Simulation summary

Ti2PtNiAl2 (space group #187), (11-20) slab, 4.3 Å thick layer / r²SCAN+rVV10 / N(E) within ~0.2 eV of E_F: 1.070 states/eV per atom
Ni2Si (space group #59) / r²SCAN+rVV10 / N(E) within ~0.2 eV of E_F: 0.378 states/eV per atom
ZrMo3S6Te2 (space group #156), neutral antisite molybdenum on the tellurium sublattice (MoTe) (site 1 of 2), 36-atom cell, μ_i = μ_i(pure element) / r²SCAN+rVV10 / defect formation energy: 3.95 eV
YAlGeO5 (space group #55), indium substituting for germanium (InGe), on 1 of 4 sublattice sites / DFT (PBEsol) / computed largest energy gap near the Fermi level: 3.566 eV / computed occupied-unoccupied gap: 0.000 eV
ordered In0.6Al0.4P (space group #8) / HSEsol / computed bandgap: 2.10 eV [expt.: In0.6Al0.4P (alloy, P63mc): band gap 2.23 eV (nanostructure, 300 K, photoluminescence)]
Mg2FeTaO6 (space group R3), neutral O vacancy (site 1 of 2), 40-atom cell, from the pure elements / HSE06 hybrid DFT (remark: not the ground state; doubtful: it includes the strain energy of another functional's geometry) / defect formation energy: 5.44 eV
ordered Cd0.8Zn0.2Se (space group #160) / Stillinger-Weber (force field) / compression modulus: 56 GPa
Cs2NaVO4 (space group #11), (010) slab, 6.1 Å thick layer / DFT (PBEsol) / ionization potential (IP): 4.77 eV
Sc2RuPd (space group #123) / v2-sregTM / N(E) within ~0.2 eV of E_F: 0.302 states/eV per atom / average Fermi velocity: 5.064 10⁵ m/s
Sr2SnF8 (space group #12), niobium substituting for tin (NbSn), on 1 of 4 sublattice sites / r²SCAN+rVV10 / total magnetic moment per cell: 1 Bohr magnetons / largest local magnetic moment (spin contribution): 0.552 Bohr magnetons
MgTiPd14 (space group #123) / DFT-LDA / N(E) within ~0.4 eV of E_F: 1.094 states/eV per atom
NiPtBi2 (space group #164), (10-10) slab, 11.1 Å thick layer / mBEEF (remark: doubtful: it includes the strain energy of another functional's geometry) / γ_surf: 0.67 J/m2
In2Au2Sn (space group #164), (0001) slab, 12.8 Å thick layer / r2SCAN meta-GGA / average nearest-neighbour interatomic distance: 2.833 angstrom / distance between the top and bottom atomic planes of the slab: 11.18 angstrom / shortest interatomic distance d_min: 2.799 angstrom
KScTi2O6 (space group C2/c) / HSE06 hybrid DFT / computed bandgap: 5.07 eV
AuSn3Sb (space group #14) / HSE06 hybrid DFT / computed bandgap: 0.00 eV
fergusonite LaNbO4 (space group C2/c), Sb substituting for Nb, 1 in 4 / HSE06 hybrid DFT / substitution energy E_sub: 5.35 eV
Hf2NbTi2C5 (space group #166), silver substituting for titanium (AgTi), on 1 of 8 sublattice sites / r2SCAN meta-GGA / substitution energy E_sub: 7.68 eV
Ba4Pd4Li3AgZn4 (space group #160) / HSE06 hybrid DFT / computed bandgap: 0.00 eV
Si8CGe7 (space group #25), antimony substituting for silicon (SbSi) (site 4 of 6), on 1 of 16 sublattice sites / PET-OMAD-S (machine-learned potential) / substitution energy E_sub: 0.88 eV
NiAuSnBi (space group P3m1) / DFT (PBEsol) / compression modulus: 100 GPa
Mg2Cd3STe4 (space group #8) / DD-PBE0 / computed largest energy gap near the Fermi level: 1.728 eV / computed occupied-unoccupied gap: 1.728 eV
CaPtAl4 (space group #63), (110) slab, 8.1 Å thick layer / HISS / N(E) within ~0.2 eV of E_F: 0.350 states/eV per atom
ZrCu4Al8 (space group Immm), neutral Al vacancy (14-fold site), 26-atom cell / HISS / N(E) within ~0.4 eV of E_F: 0.226 states/eV per atom
Ta5Mo (space group #123), (110) slab, 4.6 Å thick layer / DFT (PBEsol) / vacuum work function: 4.67 eV